Simulation summary

Task: estimate the DFT (LDA) result for the (001) surface of α-cristobalite GeO2 (P41212) (10.8 Å film).
Answer: computed band gap 2.12 eV
Experimentally, bulk GeO2 (rutile, P42/mnm) has a band gap of 4.68 eV (10 K, optical absorption).

Task: estimate the DFT-HSE06 result for the double perovskite NiMnLa$_2$O$_6$(010) surface (#14) (5.4-Å-thick slab).
Answer: computed band gap 2.04 eV
As measured, bulk NiMnLa2O6 (P21/c) has a band gap of 1.4 eV.

Q: What does DFT-HSE06 give for the Mn$_2$Ge(10-10) surface (#194) (14.2-Å-thick slab)?
A: The computed band gap is 0.00 eV.

Q: What does DSH give for PbBaO$_2$ (#26)?
A: The computed band gap is 2.89 eV.

Task: estimate the PBEsol+DMFT result for the V$_8$N(100) surface (#136) (4.3-Å-thick slab).
Answer: computed band gap 0.00 eV

Task: estimate the PBEsol+DMFT result for the (110) surface of B2 ZrCo (Pm-3m) (6.7 Å film) (remark: not the ground state).
Answer: computed band gap 0.00 eV

Q: What does DFT-HSE06 give for the (100) surface of BaIrNiSi2 (I-4m2) (8.0 Å film)?
A: The computed band gap is 0.00 eV.

Q: What does HSE06+D3 give for ZrSe$_2$I$_2$ (#2)?
A: The computed band gap is 1.90 eV.

Q: What does DFT-HSE06 give for AlCuIrNb (#216)?
A: The computed band gap is 0.50 eV.

Q: What does HISS give for the Bi$_2$AuMg$_6$(10-10) surface (#189) (19.8-Å-thick slab)?
A: The computed band gap is 0.00 eV.

Task: estimate the DFT-HSE06 result for RuSr$_2$BaSb$_2$O$_6$ (#156).
Answer: computed band gap 0.00 eV

Task: estimate the DFT-r2SCAN result for the (11-20) surface of Cs5AuAs2 (R-3m) (9.2 Å film).
Answer: computed band gap 0.24 eV